Simulation summary

| crystal | space group | system | functional | remark | static dielectric constant | lab value |
|---|---|---|---|---|---|---|
| cubic BaCl2 | - | +0.75% axial strain in the [001] direction | PBE | - | 8.4 | unstrained BaCl2 (Pnma): static permittivity = 11 (anhydrous) |
| cubic double perovskite Ba2ZnWO6 | - | +1.2% axial strain in the [110] direction | PBEsol | - | 32.6 | unstrained Ba2ZnWO6 (Fm-3m): static permittivity = 28.1 (ceramic, at 8 GHz, sintered at 1340 C) |
| Ga2AlPAs2 | No. 156 | (11-20)-plane biaxial strain: -1.5% | PBEsol | doubtful | 13.1 | - |
| MgScAlO4 | No. 160 | (0001)-plane biaxial strain: +0.5% | PBE | - | 13.9 | - |
| zincblende CdSe | No. 216 | at the lattice parameters of CdS | PBEsol | doubtful | 10.6 | unstrained CdSe (P63mc): static permittivity = 10.2 (300 K) |
| Al3P2As | P3m1 | -1.2% uniaxial strain along [0001] | PBE | - | 10.7 | - |
| rhombohedral perovskite LaAlO3 | - | +2.4% axial strain in the [1-100] direction | LDA | - | 25.6 | unstrained LaAlO3 (R-3c): static permittivity = 24 (single crystal, 300 K, at 10 GHz) |
| Ge2SnN4 | Cc | - | PBEsol | doubtful | 16.0 | - |
| vacancy-ordered double perovskite Cs2PtCl6 | - | - | PBEsol | - | 5.6 | - |
| LiCuBr2 | P-4m2 | +1.5% biaxial strain in the (001) plane, other dimensions held | PBE+D3(BJ) | - | 6.0 | - |
| GeSiO4 | No. 20 | +2% strain along the [001] axis, no transverse cell relaxation | PBEsol | - | 4.8 | - |
| rock-salt SrTe | Fm-3m | -1.5% biaxial strain in the (001) plane | PBEsol | - | 11.2 | - |
| Y3GaN4 | No. 156 | pressurized to 8 GPa | PBE | doubtful | 17.4 | - |
| MgCaAl4O8 | F-43m | - | PBEsol | - | 9.0 | - |
| BC2N | P2221 | +2% uniaxial strain along [001] | PBEsol | - | 6.8 | - |
| RbAu3Se2 | No. 164 | (0001)-plane biaxial strain: +1.2% | PBEsol | - | 11.1 | - |
| SnO2 | No. 186 | (0001)-plane biaxial strain: +4.5% | PBE+D3(BJ) | doubtful | 12.8 | unstrained SnO2 (P42/mnm): static permittivity = 13 (298 K) |
| BaTiO3 | Amm2 | +1% biaxial strain in the (100) plane | PBEsol | - | 96.9 | unstrained BaTiO3 (orthorhombic, Amm2): static permittivity = 800 (213 to 268 K, approximate, below 1e8 Hz) |
| CsKBr2 | No. 164 | (0001) biaxial strain, ε∥ = +1.5%, ε⊥ = 0 | PBEsol | - | 6.1 | - |
| Ba2ZrTiO6 | Fm-3m | - | PBEsol | - | 103.0 | - |
| c-BN | - | (111)-plane biaxial strain: +1.5% | PBEsol | - | 7.1 | unstrained BN (cubic, F-43m): static permittivity = 7.1 (300 K, IR reflectivity) |
| γ-SnF2 | No. 92 | - | PBEsol | - | 17.5 | - |
| MgZn2O3 | No. 156 | pressurized to 8 GPa | PBEsol | doubtful | 7.7 | - |
| α-cristobalite-like CO2 | - | (001)-plane biaxial strain: -2.4% | PBEsol | - | 6.7 | unstrained CO2 (Pa-3): static permittivity = 2.12 (polycrystal, 96% dense, time-domain reflectometry) |
| SnPtS4 | No. 10 | - | PBE+D3(BJ) | doubtful | 17.1 | - |
| alpha-quartz SiO2 | - | (0001)-plane biaxial strain: -2.4% | PBE | - | 4.7 | unstrained SiO2 (quartz, P3121): static permittivity = 4.68 (single crystal) |
| Mg3S2Se | No. 164 | (11-20)-plane biaxial strain: +1% | LDA | - | 15.8 | - |
| elpasolite Cs2AgSbCl6 | - | - | PBEsol | - | 12.7 | - |
| Ta2O5 | No. 65 | - | PBEsol | - | 112.6 | Ta2O5 (phase not stated): static permittivity = 25 (bulk material) |
| Sc2YAlN4 | No. 8 | - | PBEsol | doubtful | 45.3 | - |
| MgBe2N2 | P-3m1 | - | PBEsol | - | 11.7 | - |
| Mg3P2 | No. 164 | - | r2SCAN | - | 20.4 | - |